According to HSE06, the Ca-Pd-Ni-Zn compound Ca$_2$PdNiZn (space group Imm2) has a lowest optical phonon at the zone centre (negative if imaginary) of 103.2 cm⁻¹.
At the SOGGA level, the Sc-Fe-Ru-In compound Sc$_2$FeRuIn$_2$ (space group Amm2) shows a lowest optical phonon at the zone centre (negative if imaginary) of 111.7 cm⁻¹.
According to HSE06, Pb$_6$CdSTe$_6$ (space group R3m) ((0001) in-plane biaxial strain of -0.75%) has a volume of 32.1 Å³ per atom.
According to PBEsol+D3(BJ), trigonal Se (space group P3$_1$21) ((10-10) in-plane biaxial strain of -3%) has a volume of 21.8 Å³ per atom. In the lab, unstrained Se (P3121) shows a volume of 27.26 Å³/atom (diffraction).